Q: What does PBE give for a (10-11)-oriented surface of corundum-type In2S3 (5.5 Å thick film)?
A: The calculated band gap Eg is 1.4 eV.
In experiments on bulk In2S3 (beta, tetragonal, I41/amd), the band gap is 2.0 eV (single crystal, optical absorption).

Task: estimate the LDA result for a (110)-oriented surface of HfNbC2 (P4/mmm) (4.5 Å thick film).
Answer: calculated band gap Eg 0.0 eV

Q: What does HSE06@PBE give for the (11-20) surface of α-GeTe (R3m) (16.6 Å film)?
A: The calculated band gap Eg is 0.9 eV.
Measurements on bulk GeTe (distorted rock salt, R3m) find a band gap of 0.6 eV.

Task: estimate the PBE+D3 result for ordered Ga0.375Al0.625Sb0.875As0.125 (P1).
Answer: calculated band gap Eg 0.3 eV

Task: estimate the PBE result for AgGaSbCl (R3m).
Answer: calculated band gap Eg 0.4 eV

Q: What does PBEsol give for a (010)-oriented surface of PdNiGaAs (Pmn21) (11.3 Å thick film)?
A: The calculated band gap Eg is 0.0 eV.

Q: What does HSE06@PBE give for the (11-20) surface of wurtzite SiGe (P63mc) (7.9 Å film, hydrogen-capped)?
A: The calculated band gap Eg is 2.3 eV.
Experimentally, Si0.5Ge0.5 (alloy, amorphous) has an optical gap of 1.45 eV (film, hydrogenated a-Si,Ge:H, about 50 at.% Ge, glow discharge, Tauc plot).

Q: What does PBEsol give for ScAlN2 (P4/mmm)?
A: The calculated band gap Eg is 0.6 eV.

Task: estimate the LDA result for the (11-20) surface of GeSi3 (P3m1) (7.7 Å film, hydrogen-capped).
Answer: calculated band gap Eg 1.6 eV

Q: What does WC give for a (11-20)-oriented surface of ordered Mg0.5Zn0.5S0.75Se0.25 (P3m1) (5.9 Å thick film)?
A: The calculated band gap Eg is 2.9 eV.

Task: estimate the HSE06@PBE result for a (100)-oriented surface of ordered Ga0.8Al0.2P0.2As0.8 (Imm2) (4.0 Å thick film) (remark: doubtful: the k-points may have missed a band edge, or a crossing of bands).
Answer: calculated band gap Eg 2.4 eV

Q: What does B3LYP give for Ba3Zr2SnO9 (Cmmm)?
A: The calculated band gap Eg is 5.6 eV.